Mg2Ga2AlVS6Se2 (Cm)
functional: DFT-r2SCAN
remark: doubtful
directionally averaged hole effective mass (harmonic mean): 3.373 m₀

Ba2Sr2Au4As3P (C2)
functional: DFT-PBEsol
remark: doubtful: it relaxed to a cell whose proportions differ from the given one's by over 8%
D(E) averaged from about 0.4 eV below to about 0.4 eV above EF: 0.265 states/eV per atom
alloy formation enthalpy from the I-4m2 parent compounds BaSrAu2P2 and BaSrAu2As2: 1.206 meV/atom

layered perovskite K2SrTa2O7, substitutional F on the O site (F_O) (site 1 of 3), on 1 of 14 sublattice sites
functional: DD-RSH-CAM
remark: doubtful: the result may have an error that comes from the set-up or the analysis
calculated largest gap near EF: 4.049 eV
experimental value: K2SrTa2O7 (I4/mmm): optical gap 3.8 eV (roughly, at an unstated temperature, by diffuse reflectance, on a powder)

AgNbSe3 (Cmcm)
functional: DFT-HSE06
remark: doubtful: it includes the strain energy of another functional's geometry
formation energy from the elements: -0.7 eV/atom